First-principles data

CaP$_2$Zn$_2$ [P$\bar{3}$m1, no. 164]
functional: HSE06@PBE
computed bandgap energy: 1.58 eV

cubic boron antimonide
functional: PBEsol+D3(BJ)
electron band mass: 0.34 m_0

BeSO4 [I-4]
functional: GGA-PBEsol
cell volume per atom: 11.9 Å^3/atom
observed: volume 11.59 Å³/atom (diffraction)

ClH$_3$Na$_4$ [Pm$\bar{3}$m, no. 221]
functional: GGA-PBEsol
bulk elastic modulus: 24 GPa

HfN$_3$Zr$_2$ [P$\bar{3}$m1, no. 164]
functional: GGA-PBE
computed bandgap energy: 0.00 eV

SiW [Pm$\bar{3}$m, no. 221]
functional: GGA-PBEsol
electronic DOS in a window of about ±0.2 eV centered on the Fermi energy: 1.089 states/eV per atom
Fermi velocity averaged over the Fermi surface: 4.648 10⁵ m/s
shear modulus (VRH average): 64.77 GPa
modulus of elasticity (Hill average): 178.8 GPa
c$_{11}$: 294.0 GPa
c$_{12}$: 225.0 GPa

rutile osmium dioxide, (001) plane strained biaxially by +3%, remaining dimensions unchanged
functional: revPBE
electronic DOS in a window of about ±0.2 eV centered on the Fermi energy: 0.579 states/eV per atom

yttrium hexaboride (YB$_6$) [Pm$\bar{3}$m, no. 221], biaxially strained by +3% in the (001) plane
functional: GGA-PBEsol
cell volume per atom: 10.2 Å^3/atom

γ-CuTi-type AgZr
functional: GGA-PBEsol
crystallographic density D$_x$: 8.530 g/cm^3
mean distance to the closest neighbouring atom: 2.877 Å
lattice constant a: 3.444 Å
c: 6.535 Å
⟨d⟩ from the Zr site to its 12 NNs: 3.112 Å
observed: a = 3.471, c = 6.603 Å (B11)

bcc molybdenum
functional: GGA-PBE
electronic DOS in a window of about ±0.4 eV centered on the Fermi energy: 0.652 states/eV per atom

AlN$_2$Sc [P4/mmm, no. 123], -0.5% [110] uniaxial strain
functional: GGA-PBEsol
cell volume per atom: 9.9 Å^3/atom

hcp Y [P63/mmc]
functional: r²SCAN
electronic DOS in a window of about ±0.2 eV centered on the Fermi energy: 1.841 states/eV per atom
Fermi velocity averaged over the Fermi surface: 2.935 10⁵ m/s
direction-averaged Drude plasma frequency: 3.928 eV
ω$_p$ (basal plane): 3.229 eV
c-axis Drude plasma frequency: 5.043 eV
direction-averaged ρλ: 10.75 10⁻¹⁶ Ω m²

wurtzite zinc sulfide [P6$_3$mc, no. 186]
functional: LDA (VWN)
computed bandgap energy: 2.06 eV
observed: band gap 3.91 eV (2H, 2 K, gap at Gamma)

MgGeN2 [R3m], +2.4% biaxial strain in the (0001) plane
functional: PBEsol on HSE06 bands + spin-orbit coupling
one-third of the trace of the electron mobility tensor at 300 K: 640.4 cm² V⁻¹ s⁻¹
mean mobility of electrons parallel to the strained plane at T = 300 K: 678.8 cm² V⁻¹ s⁻¹
out-of-plane component of the electron mobility μ$_n$ under in-plane strain (300 K): 563.5 cm² V⁻¹ s⁻¹

CuRuTi$_2$ [P4/mmm, no. 123]
functional: r²SCAN
cell volume per atom: 14.3 Å^3/atom

cadmium metagermanate ilmenite
functional: GGA-PBEsol
crystallographic density D$_x$: 6.783 g/cm^3
mean distance to the closest neighbouring atom: 1.957 Å
lattice constant a: 5.132 Å
c: 15.01 Å
⟨d⟩ from the Ge site to its 6 NNs: 1.921 Å
observed: a = 5.099, c = 14.932 Å (structure refinement); CdGeO3 (diopside type, C2/c): density 5.7 g/cm³ (direct density measurement)